- monoclinic Sb₂Ti₂V₂O₁₁ (C2/m): PBE+U lattice constant a 14.89 Å, lattice constant b 3.740 Å, lattice constant c 10.29 Å, β of the conventional cell 133.3 °
- cubic LuIn₃ (Pm3̄m): SevenNet-0 (machine-learned potential) volume 25 Å³/atom [measured: volume = 23.59 Å³/atom (diffraction)]
- orthorhombic NbRh (Pmma): PBEsol density of states within about 0.2 eV of the Fermi level 1.023 states/eV per atom, mean Fermi velocity 4.025 10⁵ m/s
- cubic TaCu (Pm3̄m), P4/mmm symmetry prior to optimization: r2SCAN energy relative to the CuPt type structure -113.4 meV/atom
- orthorhombic BaCaAsI (Pmm2): PBEsol+D3(BJ) calculated band gap 0.6 eV
- rutile (titanium dioxide), at p = 6 GPa: Buckingham (force field) volume 10 Å³/atom [measured: TiO2 (P42/mnm) at ambient pressure: volume = 10.41 Å³/atom (diffraction)]
- trigonal ordered AlAs₀.₂₅Sb₀.₇₅ (P3m1): PBE density 3.988 g/cm³, mean distance to the nearest neighbour 2.615 Å, lattice constant a 4.309 Å, lattice constant c 14.19 Å, mean distance from the Al site to its 4 nearest neighbours 2.647 Å
- rhombohedral Co₄GaGe₃ (R3), biaxial ε_∥ = +1%, (112̄0) plane: PBEsol density of states within about 0.2 eV of the Fermi level 0.719 states/eV per atom, spin polarisation near the Fermi level -52.76 %, largest spin moment on one atom 0.272 μB, energy relative to the unstrained cell 2.151 meV/atom, mean in-plane stress, positive in tension 3.021 GPa